Simulation summary

Ba1 Li2 Mg1 O8 P2 (#147) / revPBE / theoretical maximum gap around the Fermi energy: 6.147 eV / theoretical occupied-unoccupied gap: 6.147 eV
3C-SiC (F-43m), N substituting for C, 1 in 16 / PBEsol+D3 / theoretical maximum gap around the Fermi energy: 1.022 eV / theoretical occupied-unoccupied gap: 0.000 eV; vs measured: undoped SiC (cubic, F-43m): band gap 2.39 eV (300 K)
Pb3 Se2 Te1 (#164), gallium replacing lead (next to 3 Se and 3 Te), under -1.5% of biaxial strain in the (0001) plane ({111} on the underlying cubic axes), 16.7% Ga / PBE0 / theoretical maximum gap around the Fermi energy: 0.210 eV / theoretical occupied-unoccupied gap: 0.000 eV
SnGeSiN4 (Pm), neutral Ge-on-Sn antisite (site 1 of 2), 28-atom cell / DFT-r2SCAN / theoretical maximum gap around the Fermi energy: 2.201 eV / theoretical occupied-unoccupied gap: 2.201 eV
Ge6 Si1 (#12) / GFN1-xTB (tight binding) / theoretical maximum gap around the Fermi energy: 0.274 eV / theoretical occupied-unoccupied gap: 0.274 eV
S1 Se2 Zn3 (#44) / DFT (LDA) / theoretical maximum gap around the Fermi energy: 1.105 eV / theoretical occupied-unoccupied gap: 1.105 eV
Cd1 Pb4 Sn1 Te6 (#164), indium replacing lead (site 2 of 2), 1 in 12 / PBE0 / theoretical maximum gap around the Fermi energy: 0.406 eV / theoretical occupied-unoccupied gap: 0.000 eV
Sb2AsPO10 (C2) / DFT-PBE / theoretical maximum gap around the Fermi energy: 2.132 eV / theoretical occupied-unoccupied gap: 2.132 eV
PbFCl-type BaFI / DFT-PBEsol / theoretical maximum gap around the Fermi energy: 3.964 eV / theoretical occupied-unoccupied gap: 3.964 eV
KLaTi2O6 (P4/mmm), Sr substituting for K, 1 in 4 / DFT (LDA) / theoretical maximum gap around the Fermi energy: 2.028 eV / theoretical occupied-unoccupied gap: 0.000 eV
Mg2 O8 Zr3 (#186), neutral oxygen interstitial, 26-atom cell / HSE06@PBE / theoretical maximum gap around the Fermi energy: 5.572 eV / theoretical occupied-unoccupied gap: 5.572 eV
Al2 O6 Sc1 Y1 (#146) / DFT-r2SCAN / theoretical maximum gap around the Fermi energy: 5.248 eV / theoretical occupied-unoccupied gap: 5.248 eV
Ge1 N4 Si2 (#74), carbon replacing nitrogen (next to 1 Ge and 3 Si), 6.25% C / PBE+D3 / theoretical maximum gap around the Fermi energy: 1.311 eV / theoretical occupied-unoccupied gap: 0.000 eV
cubic Cs2ZrI6, titanium replacing zirconium, 1 in 4 / PBEsol0 / theoretical maximum gap around the Fermi energy: 2.816 eV / theoretical occupied-unoccupied gap: 2.816 eV
As1 In3 P2 (#119), neutral arsenic-on-indium antisite defect (next to 4 P), 30-atom cell / PBE+D3(BJ) / theoretical maximum gap around the Fermi energy: 0.423 eV / theoretical occupied-unoccupied gap: 0.423 eV
In1 N3 Sc2 (#164) / HSE03 / theoretical maximum gap around the Fermi energy: 1.639 eV / theoretical occupied-unoccupied gap: 1.639 eV
Al4 Bi2 O9 (#55), lead replacing bismuth, 1 in 4 / mBJ / theoretical maximum gap around the Fermi energy: 3.528 eV / theoretical occupied-unoccupied gap: 0.000 eV
Ge2 Te5 Y2 (#164) / HSE06@PBE / theoretical maximum gap around the Fermi energy: 1.410 eV / theoretical occupied-unoccupied gap: 1.410 eV
Ga4 S1 Se3 (#156), bismuth replacing selenium (site 1 of 3), under +2% of biaxial strain in the (0001) plane, 1 in 12 / PBE+D3(BJ) (remark: doubtful: the k-mesh, or the interpolation on it, may be too coarse) / theoretical maximum gap around the Fermi energy: 0.502 eV
Ge1 O8 Sn3 (#71), arsenic replacing oxygen (site 3 of 3), 1 in 16 / DFT-HSE06 / theoretical maximum gap around the Fermi energy: 0.689 eV / theoretical occupied-unoccupied gap: 0.000 eV
Sr2GaTaO6 (I4/m), F substituting for O (4-fold site), 1 in 18 / DFT-PBEsol (remark: doubtful: the moment doesn't fit the electron count, so bands are partly filled on this k-mesh) / theoretical maximum gap around the Fermi energy: 3.917 eV / theoretical occupied-unoccupied gap: 0.000 eV
Mo1 Se1 Te1 (#186), chromium replacing molybdenum, 25% Cr / DFT-HSE06 (remark: doubtful) / theoretical maximum gap around the Fermi energy: 0.565 eV / theoretical occupied-unoccupied gap: 0.565 eV
Al1 As2 Ga4 P3 (#8) / HSE06@PBE / theoretical maximum gap around the Fermi energy: 1.858 eV / theoretical occupied-unoccupied gap: 1.858 eV
Ga2 Se1 Te1 (#160), chlorine replacing selenium, under -1% of biaxial strain in the (0001) plane (on the ordered crystal's own axes), 7.69% Cl / PBE+D3(BJ) / theoretical maximum gap around the Fermi energy: 0.437 eV / theoretical occupied-unoccupied gap: 0.000 eV; vs measured: GaTe0.5Se0.5 (alloy, monoclinic, C2/m): band gap 1.8 eV (nanostructure, photoluminescence)